## TiPtS2Se2 [P2/m]
rev-vdW-DF2 results
ΔH_f: -0.84 eV/atom

## Cs2CuMnF6 [#160]
PBE+U results
ΔH_f: -2.66 eV/atom

## NbMo3 [#65], +2% axial strain in the [010] direction
optB88-vdW results
atomic volume: 16.4 Å3/atom

## Ba3ZrSn2O9 [#164]
PBEsol results
elastic stiffness c33: 276.5 GPa
elastic stiffness c44: 99.03 GPa

## Cd3Zn2S3Se2 [Cm]
PET-MAD-S 1.6 (machine-learned potential) results
remark: without LO-TO splitting
highest optical phonon frequency at Γ: 311 1/cm

## Na2CrGe3O9 [P1]
r2SCAN results
magnetization M: 0.13 μB/atom

## CaBe2As2 [#164], -2% axial strain in the [0001] direction
PET-OMAD-S+D3(BJ) (machine-learned potential) results
atomic volume: 16.4 Å3/atom

## ordered Mg0.5Zn0.5O [#156], (0001)-plane biaxial strain: +1.6%
HSE06@PBE results
computed min. direct gap: 3.293 eV
experimental value: Mg0.5Zn0.5O (alloy, P63mc): band gap = 4.5 eV (film)

## Re2O4Cl5 [#1], biaxially strained by +1.5% in the (001) plane, cell otherwise fixed
rev-vdW-DF2 results
remark: doubtful
m_h* (harmonic average over directions): 6.609 m0

## CdS [#186], with the lattice vectors of CdSe
Stillinger-Weber (force field) results
remark: without LO-TO splitting
highest optical phonon frequency at Γ: 349 1/cm
experimental value: CdS (F-43m): highest zone-centre phonon = 246 cm⁻¹ (film, 4.1 nm, 100 K, in situ resonant Raman)

## InBiO2 [#194]
PET-OMat-S+D3(BJ) (machine-learned potential) results
atomic volume: 19.0 Å3/atom

## NaY2FeO6 [#148], uniaxially strained by +3% along [0001], zero transverse strain
r2SCAN results
computed energy band gap: 1.32 eV

## ordered Ge0.875Sn0.125 [#156]
PBEsol results
atomic volume: 24.3 Å3/atom

## WTi3Si4 [Pmm2], -0.5% biaxial strain in the (001) plane
PET-MAD-S 1.6 (machine-learned potential) results
atomic volume: 14.6 Å3/atom

## LuCr2Fe10 [#71]
PBE results
atomic volume: 12.4 Å3/atom

## CuGaSeTe [#187]
PBE+D3(BJ) results
ΔH_f: -0.14 eV/atom

## Al6P2NAs3 [#157], with the lattice vectors of Ga6P2NAs3
HSE06+D3(BJ) results
computed energy band gap: 1.36 eV

## SiO2 [#46], (001)-plane biaxial strain: +2%
PBEsol results
electron effective mass: 0.61 m0
experimental value: SiO2 (amorphous): electron mass = 0.5 m_e (film, tunnelling effective mass, thermally grown thin oxide, Fowler-Nordheim tunnelling)

## CsPbBr2I [#123], +0.8% axial strain in the [110] direction
PBEsol results
cell length a: 5.888 Å
c-axis lattice parameter: 6.281 Å
ρ: 4.780 g/cm3
mean NN distance: 3.222 Å
shortest I–neighbor distance in the first coordination shell: 3.141 Å
distance from iodine to the furthest atom in its first coordination sphere: 3.141 Å

## BaTiO3 [#221], with the lattice vectors of PbTiO3
mBJ results
electron effective mass: 0.75 m0
experimental value: unstrained BaTiO3 (P4mm): electron mass = 6.5 m_e

## Ga6N5As [#155]
GFN1-xTB (tight binding) results
softest optical mode frequency at q = 0 (negative if unstable): -163.4 1/cm

## MgZn4O5 [I-4], -1% biaxial strain in the (001) plane
PBEsol results
strain perpendicular to the (001) plane: 1.506 %

## TiSi [#65], -1% axial strain in the [100] direction
PBE results
distance from titanium to the furthest atom in its first coordination sphere: 2.845 Å
average transverse strain: 0.445 %

## SnSrTa2O6 [#123]
PBEsol results
ΔH_f: -2.49 eV/atom

## Sn2CGe [#115], at a pressure of 2 GPa
PET-OMat-S (machine-learned potential) results
remark: without LO-TO splitting
highest optical phonon frequency at Γ: 463 1/cm

## FeCoB2 [P21/m], +3% uniaxial strain along [100]
PBE results
atomic volume: 7.9 Å3/atom

## KMoIn2F6 [#225]
MACE-MPA-0 (machine-learned potential) results
softest optical mode frequency at q = 0 (negative if unstable): -83.73 1/cm

## NbTi [#65], with the lattice vectors of NbMn
PBE results
density of states N(E) averaged over approximately E_F ± 0.2 eV: 1.282 states/eV per atom
mean Fermi velocity ⟨v_F⟩: 4.465 10⁵ m/s

## Ta3VO10 [#6]
r2SCAN results
shortest O–neighbor distance in the first coordination shell: 1.604 Å
distance from oxygen to the furthest atom in its first coordination sphere: 2.192 Å

## CuGaS2 [#166], (0001)-plane biaxial strain: -3%
r2SCAN results
cell length a: 3.421 Å
c-axis lattice parameter: 17.80 Å
ρ: 5.449 g/cm3
mean NN distance: 2.462 Å
shortest Ga–neighbor distance in the first coordination shell: 2.454 Å
distance from gallium to the furthest atom in its first coordination sphere: 2.454 Å
experimental value: unstrained CuGaS2 (gallite, I-42d): density = 4.35 g/cm³ (calculated from X-ray cell)

## ordered Sn0.125Si0.875C [#160], -1% axial strain in the [11-20] direction
PBEsol+D3(BJ) results
remark: doubtful: the gap is so narrow that the bands may be crossed or inverted
computed energy band gap: 0.07 eV

## ZrPb2O6 [#21], at a pressure of 1.5 GPa
r2SCAN results
cell length a: 6.009 Å
cell length b: 10.79 Å
c-axis lattice parameter: 6.906 Å
ρ: 4.461 g/cm3
mean NN distance: 1.980 Å
average nearest-neighbor distance at the 4-coordinate Pb site: 2.034 Å